Simulation summary

crystal  space group  case  theory  remark  result  measured
LaFe  R-3m  (11-20) facet, 7.9 Å thick film  WC  -  N(E) within ~0.2 eV of EF 1.112 states/eV per atom; spin polarization P close to the Fermi level -3.87 %; maximum local spin moment 1.493 μ_B  -
HfTiCr4  F-43m  neutral hafnium on the chromium site (Hf_Cr), 24-atom supercell  WC  -  N(E) within ~0.4 eV of EF 0.805 states/eV per atom  -
InTaO4  C2/m  -  hybrid DFT (HSE06)  -  median optical transition energy 9.689 eV  -
YAlSn2  P4/mmm  neutral H interstitial, 32-atom cell, from the pure elements  MACE-MPA-0 (machine-learned potential)  -  defect formation enthalpy ΔHf 0.6 eV  -
Ta3Nb8  C2/m  (001) surface, 6.2 Å film  rev-vdW-DF2  doubtful: it includes the strain energy of another functional's geometry  E_surf 2.8 J m⁻²  -
Cr3FeB2  Fmm2  -  DFT-PBEsol  -  volume per atom 9 A^3/atom  -
CdS  Pmmn  (010) facet, 19.1 Å thick film  DFT-PBEsol  -  calculated minimum direct band gap 1.384 eV  bulk CdS (greenockite, P63mc): band gap = 2.4 eV
BaCaCoN2  C2/m  -  PBEsol+DMFT  -  maximum long-time d-shell magnetic moment in the paramagnetic phase 1.002 μ_B; max. d-shell μ_inst 1.660 μ_B  -
Cd4HgS4Se  Imm2  (010) facet, 6.3 Å thick film  PBEsol+D3(BJ)  -  ionisation energy 5.5 eV  -
Ti5Nb3C4  Cm  neutral carbon vacancy defect (Vac_C) (site 1 of 3), 24-atom host supercell, chemical potentials taken from the elemental phases  DFT-PBEsol  -  defect formation enthalpy ΔHf 2.7 eV  -
Cs4RhO4  C2/m  (010) facet, 13.2 Å thick film  DFT (r2SCAN)  -  ionisation energy 3.5 eV  -
ScHfCoZn  P4mm  (110) facet, 4.5 Å thick film  r²SCAN+rVV10  -  total magnetic moment per atom 0.0 μ_B/atom  -
MoCo2Al  P4/mmm  -  DFT-PBEsol  -  c13 169.8 GPa; c33 347.7 GPa; c44 178.5 GPa; polycrystalline Poisson's ratio ν (Hill average) 0.254; isotropic aggregate VP 7.066 km/s; shear sound speed (polycrystalline) 4.056 km/s  -
SrPbTi2O6  C2/m  neutral Ti vacancy (site 2 of 2), 40-atom cell, from the pure elements  r²SCAN+rVV10  -  defect formation enthalpy ΔHf 11.9 eV  -
CsHS  I4/m  (101) surface, 6.0 Å film  hybrid DFT (HSE06)  -  calculated bandgap 4.1 eV  -
Ge2Te3  P-31m  -  rVV10  -  N(E) within ~0.2 eV of EF 0.509 states/eV per atom  -
Sn3PtS4Se4  P3m1  Ga substituting for Sn (site 1 of 3), 1 in 9  r²SCAN+rVV10  -  cell parameter a 3.697 angstrom; cell length c 23.10 angstrom; average distance from the dopant site to its 6 nearest neighbors 2.591 angstrom; per-atom volume change ΔV/V0 -2.348 %  -
Nb2Co3Al  P63/mmc  -  MACE-MPA-0 (machine-learned potential)  -  volume per atom 13 A^3/atom  -
AuAl  Pnma  (100) facet, 9.3 Å thick film  rVV10  doubtful  N(E) within ~0.2 eV of EF 0.470 states/eV per atom  -
SrTiSn2O6  P4mm  -  DFT (r2SCAN)  -  volume per atom 13 A^3/atom  -
Mn2V3O8  C2/m  -  r²SCAN+rVV10  -  spin polarization P close to the Fermi level 98.27 %; maximum local spin moment 4.223 μ_B  -
TaCo  P63/mmc  (10-10) facet, 12.9 Å thick film  mBEEF  -  N(E) within ~0.2 eV of EF 1.210 states/eV per atom  -
LaGaO3  Imma  -  DFT-PBEsol  -  volume per atom 12 A^3/atom  LaGaO3 (Pnma): volume = 11.78 Å³/atom (diffraction)
MgTiF6  P-31c  substitutional indium impurity at the titanium site (In_Ti), 1 in every 6 substituted  DFT-PBEsol  -  total spin moment ms of the cell 1 μ_B; maximum local spin moment 0.114 μ_B  -